K2Cd2STeSe in Cm by PBE0 -> calculated band gap 2.84 eV
InAl3SbAs3 in #1 by LC-ωPBE -> calculated band gap 5.73 eV
KIn3Sb2Te2 in #115 by LDA -> calculated band gap 0.00 eV
Zn7HgSe7Te in #156, +2% uniaxial strain along [0001], other dimensions held by PBE0 -> calculated band gap 1.61 eV
La2TaNbO8 in P-1 by r²SCAN -> calculated band gap 3.96 eV
MnFePd2Ni4 in #25 by PBEsol -> calculated band gap 0.00 eV
Ge4SSe3 in #6, +1% uniaxial strain along [010] by PBE0 -> calculated band gap 2.32 eV [experiment: GeS0.25Se0.75 (alloy, Pnma): band gap = 1.27 eV (nanostructure, diffuse reflectance)]
In3GaS4 in Cm, +1% biaxial strain in the (100) plane by TASK -> calculated band gap 1.82 eV
scheelite YNbO4, at 1.5 GPa by HSE06 -> calculated band gap 5.57 eV [experiment: YNbO4 (C2/c) at ambient pressure: band gap = 4.4 eV (transmittance)]
Ba2BiTaO6 in #148, at 4 GPa by GW (G0W0 from PBEsol) -> calculated band gap 3.47 eV [experiment: Ba2BiTaO6 (R-3): band gap = 3.2 eV (film, 40 nm, optical absorption)]
HfPtO4 in #12 by LDA -> calculated band gap 1.24 eV
SiSe2 in #164, +0.75% biaxial strain in the (0001) plane by r²SCAN+rVV10 -> calculated band gap 0.74 eV [experiment: unstrained SiSe2 (phase not stated): band gap = 2.4 eV]
Ti2Te3 in #148, +3% biaxial strain in the (10-10) plane by HSE06 -> calculated band gap 0.00 eV
Ba2CaSb2 in #164, on the lattice of Ba2SrSb2 by HSE12 -> calculated band gap 0.96 eV
C7H6N2 in #4 by HSE06+D3 -> calculated band gap 4.36 eV
Li3VO4 in #13, -3% uniaxial strain along [010] by sX-LDA -> calculated band gap 3.75 eV [experiment: unstrained Li3VO4 (Pmn21): optical gap = 3.87 eV (single crystal, UV-visible transmission edge)]
Sc2In3AlN6 in #156 by HSE03 -> calculated band gap 1.92 eV
PS3F in Pc, +3.6% biaxial strain in the (100) plane, other dimensions held by r²SCAN+D3(BJ) -> calculated band gap 2.45 eV
Ni2Au3CuSn6 in #163, at 8 GPa by BEEF-vdW -> calculated band gap 0.00 eV
Li4H16As3PC4O12 in #1 by rev-vdW-DF2 -> calculated band gap 4.71 eV
Ga2TeS in #160 by rev-vdW-DF2 -> calculated band gap 0.50 eV
VSe in #194, +2.4% uniaxial strain along [1-100] by r²SCAN (remark: not the ground state) -> calculated band gap 0.00 eV
BePb3S4 in #121 by HSE06 -> calculated band gap 0.85 eV
orthorhombic tridymite (SiO2) in #20, -1% uniaxial strain along [100] by WC -> calculated band gap 6.02 eV [experiment: unstrained SiO2 (phase not stated): band gap = 9.0 eV (300 K)]
Sn4Zn4SeSTe6 in #2 by PBEsol -> calculated band gap 0.00 eV
Mn3FeB3C in Pm, +0.8% biaxial strain in the (001) plane by HSE06 (remark: doubtful: it relaxed to a cell whose proportions differ from the given one's by over 8%) -> calculated band gap 0.00 eV
InAl5P2As4 in P3m1 by r²SCAN -> calculated band gap 1.02 eV
CsBe4As3 in #123 by mBEEF -> calculated band gap 1.02 eV
PtPdNiGa in #47 by HSE06 -> calculated band gap 0.00 eV
Pt5O8 in #216 by HSE06 -> calculated band gap 0.71 eV
LiAlSe2 in #160 by PBE0 -> calculated band gap 2.39 eV [experiment: LiAlSe2 (Pna21): band gap = 3.6 eV (powder, optical band gap)]
C6H10Cl4N4Pt in #2, at 3 GPa by HSE06+D3 -> calculated band gap 3.86 eV